Calculated properties

r2SCAN+D3(BJ)+SOC run on CuZr4Mg [#123] finished: density of electronic states g(E) within roughly 0.2 eV on either side of the Fermi level = 0.714 states/eV per atom
sX-LDA run on BaSeAsPO8 [#8] (remark: doubtful: it includes the strain energy of another functional's geometry) finished: E_mix (ref. BaSeP2O8 and BaSeAs2O8, both C2/m) = 1.029 meV/atom
vdW-DF-cx run on Zn4HgS3Se2 [#44] finished: V/N = 22 Å³ per atom
RPA@r2SCAN run on Nb6RuPd [Pm-3] (remark: doubtful: it includes the strain energy of another functional's geometry) finished: formation energy from the elements = -0.2 eV/atom
r²SCAN run on MgCa5S6 [#12], In-for-Ca substitution (site 1 of 3), In doping level: 5% finished: a = 6.891 Å, lattice parameter b = 11.92 Å, c-axis length = 6.887 Å, average of the 6 shortest interatomic distances from the doping site = 2.859 Å, volumetric strain based on volume per atom = 0.120 %
GGA-PBEsol run on Cu7Ag, film with its surfaces parallel to the (100) planes, thickness ≈ 7 Å, Rh substituted for the outermost Ag finished: work function = 4.7 eV
HSE run on La3IrPd2Sn3 [P-62m], (10-10) surface, 13.1 Å film finished: work function = 2.6 eV
MS-B86bl run on Cd3HgSe2Te2 [Pm], Cl substituting for Se (next to 3 Cd and 1 Hg), 1 in 8 (remark: doubtful: it includes the strain energy of another functional's geometry) finished: substitution energy E_sub = -0.1 eV
PET-OMat-S (machine-learned potential) run on ZnAuPtPd [#139] finished: transverse elastic wave velocity in the polycrystal = 1.649 km s⁻¹, Debye temperature (elastic) = 222.0 K
vdW-DF-C09 run on WV3Zr2 [#166], neutral Zr vacancy defect, 24-atom host supercell, chemical potentials taken from the elemental phases (remark: doubtful: it includes the strain energy of another functional's geometry) finished: defect formation enthalpy ΔHf = 5.3 eV
r2SCAN+D4 run on ZnCdS2 [#8], (0 1 0) facet, film thickness 9.8 Å finished: ionization potential = 6.2 eV
HSE run on AlGa4N2As3 [#160] finished: density of electronic states g(E) within roughly 0.4 eV on either side of the Fermi level = 0.048 states/eV per atom
r²SCAN run on Ir2RuSi2 [#164], (11-20) facet, film thickness 11.9 Å finished: avg. NN distance rNN = 2.388 Å, geometric slab thickness excluding atomic radii = 9.871 Å, separation of the closest pair of atoms = 2.354 Å
MACE-MPA-0 (machine-learned potential) run on PtLi3NaO4 [#8] finished: Voigt–Reuss–Hill shear modulus = 22.78 GPa, Young's modulus E in the Hill approximation = 59.59 GPa, highest zone-center phonon frequency of the computed cell = 608.6 cm-1, E_mix (ref. Li4PtO4 and Na4PtO4, both I4/m) = 26.14 meV/atom, Hill-averaged Poisson ratio = 0.308, longitudinal wave velocity of the polycrystalline aggregate = 4.205 km s⁻¹
HSE run on Hg3CdTe4 [#31], I-for-Te substitution (site 2 of 3), 1 out of 16 finished: calculated width of the largest electronic gap close to EF = 0.362 eV, calculated energy gap between occupied and unoccupied states = 0.000 eV
HSE run on V2Ba3O8 [#166], Ca-for-Ba substitution (6-fold site), Ca doping level: 8.33% finished: calculated width of the largest electronic gap close to EF = 5.421 eV, calculated energy gap between occupied and unoccupied states = 5.421 eV [observed: undoped V2Ba3O8 (R-3m): band gap 3.8 eV (powder, diffuse reflectance)]
TM run on NbTe3 [P21/m] (remark: doubtful: it includes the strain energy of another functional's geometry) finished: formation energy from the elements = -0.4 eV/atom
r²SCAN run on IrTi2 [#139], (1 0 0) facet, film thickness 4.6 Å finished: avg. NN distance rNN = 2.612 Å, geometric slab thickness excluding atomic radii = 3.191 Å, separation of the closest pair of atoms = 2.603 Å
GGA-PBEsol run on K2MoO2S2 [C2/c], neutral Mo interstitial, 28-atom cell finished: calculated width of the largest electronic gap close to EF = 0.410 eV, calculated energy gap between occupied and unoccupied states = 0.410 eV
GGA-PBEsol run on BaPdSiGe2 [Fmm2] finished: V/N = 21 Å³ per atom
GGA-PBEsol run on Al8Ir4V3 [#221], neutral Ir vacancy defect (14-fold site), 30-atom supercell finished: density of electronic states g(E) within roughly 0.4 eV on either side of the Fermi level = 0.569 states/eV per atom, spin polarization P close to the Fermi level = 29.67 %, net spin magnetisation per cell = 3.292 μ_B, maximum site-projected spin moment = 0.540 μ_B
r2SCAN+SOC run on Zn2AuLaSi [#5] finished: density of electronic states g(E) within roughly 0.4 eV on either side of the Fermi level = 0.345 states/eV per atom
HSE run on Ni5Ta [#216], Cu-for-Ni substitution (16-fold site), 1 out of 20 (remark: doubtful: it includes the strain energy of another functional's geometry) finished: substitution energy E_sub = -0.1 eV
r2SCAN-L run on SrVO2H [P4/mmm] finished: density of electronic states g(E) within roughly 0.4 eV on either side of the Fermi level = 0.328 states/eV per atom, spin polarization P close to the Fermi level = 93.80 %, maximum site-projected spin moment = 1.776 μ_B [observed: ordered moment 1.56 μB (for V)]
GGA-PBEsol run on Na5HCl4 [#139], (1 0 0) facet, film thickness 7.8 Å finished: calculated min. direct gap = 3.797 eV
GGA-PBEsol run on Pd3Eu [#221], (1 1 1) facet, film thickness 4.7 Å finished: density of electronic states g(E) within roughly 0.2 eV on either side of the Fermi level = 3.102 states/eV per atom, spin polarization P close to the Fermi level = 76.28 %, maximum site-projected spin moment = 6.603 μ_B
GGA-PBEsol run on Zn2Pd2SrBa [#164] finished: density of electronic states g(E) within roughly 0.4 eV on either side of the Fermi level = 0.414 states/eV per atom
GGA-PBEsol run on BaPd2Ge [R-3m] finished: B0 = 68 GPa
r2SCAN+SOC run on TaPt4Zn3 [P4/mmm], neutral Pt vacancy (next to 4 Pt, 4 Ta and 4 Zn), 32-atom cell finished: density of electronic states g(E) within roughly 0.4 eV on either side of the Fermi level = 0.355 states/eV per atom
SevenNet-l3i5 (machine-learned potential) run on Ag3Co5 [#10], neutral Co vacancy defect (site 2 of 3), 32-atom cell, Ag-rich growth conditions finished: defect formation enthalpy ΔHf = 2.0 eV
vdW-DF-cx run on Pt4Ti [#74], (1 0 0) facet, film thickness 7.9 Å finished: density of electronic states g(E) within roughly 0.2 eV on either side of the Fermi level = 0.768 states/eV per atom
PBEsol+DMFT run on CoAg3Cu4 [R3m], Zn substituting for Cu (next to 6 Ag and 6 Cu), 25% Zn finished: max. long-lived d moment (PM state) = 1.405 μ_B, instantaneous d-shell moment (maximum over sites) = 1.801 μ_B